MACE-MPA-0 (machine-learned potential) gives YGa2 (space group P6/mmm) (+1.5% uniaxial strain along [0001]) (remark: without LO-TO splitting) a top optical phonon of 259 cm-1. DFT-PBEsol predicts that t-HfO2 (biaxially strained by +4.5% in the (001) plane) has a volume of 11.6 Å³/atom. Experiment gives unstrained HfO2 (P21/c) a volume of 11.53 Å³/atom (diffraction). DFT-PBEsol gives YRe2SiC (space group Cmcm) ([010]–[001] shear strain: +3.6%) a calculated band gap of 0.00 eV. revPBE gives PdAuSn8 (space group C222) a density of states within about 0.2 eV of the Fermi level of 0.428 states/eV per atom. DFT-PBE gives GaAlBN3 (space group P3m1) a volume of 9.5 Å³/atom. revPBE predicts that Fe2Co3Ni3 (space group P-4m2) (biaxially strained by +2.25% in the (001) plane) has a density of states within about 0.2 eV of the Fermi level of 0.715 states/eV per atom, a spin polarisation near the Fermi level of -50.40 % and a largest spin moment on one atom of 2.735 μB. DFT-PBEsol predicts that an isolated sheet of MoS2 has a mean in-plane Young's modulus of the sheet of 133.3 N/m. DFT (r2SCAN) gives PbZrO3 (space group Amm2) (biaxially strained by -1.6% in the (010) plane) a hole mass (harmonic mean over directions) of 0.574 m_e, an energy relative to the unstrained cell of 5.903 meV/atom and a mean in-plane stress, positive in tension of -3.852 GPa.